Computed values

monoclinic C2N5Ti7 in C2/m, #12, ordered, space group C2/m, 52% unlike pairs by optB88-vdW (remark: doubtful: it includes the strain energy of another functional's geometry) → formation energy -1.74 eV per atom
orthorhombic GeHf2SiTe8 in Pmmm, #47 by DFT-PBE → formation energy -0.20 eV per atom
hexagonal GePt in P6_3/mmc, #194 by MS2 (remark: doubtful: it includes the strain energy of another functional's geometry) → formation energy -0.43 eV per atom; vs measured: GePt (Pnma): formation enthalpy -90.79 kJ/mol (direct synthesis calorimetry)
TiSi2C3 in P3m1 by DFT-PBEsol → formation energy -0.14 eV per atom
CrNbO4 in Cmmm by DFT-PBEsol → formation energy -2.43 eV per atom
monoclinic Cu6SeTe5 in Cm, #8 by WC (remark: doubtful: it includes the strain energy of another functional's geometry) → formation energy 0.03 eV per atom
trigonal MgO6Zn5 in P3m1, #156 by SCAN (remark: doubtful: it includes the strain energy of another functional's geometry) → formation energy -1.88 eV per atom
MgGa2O4 in I4/mmm by DFT-r2SCAN → formation energy -1.54 eV per atom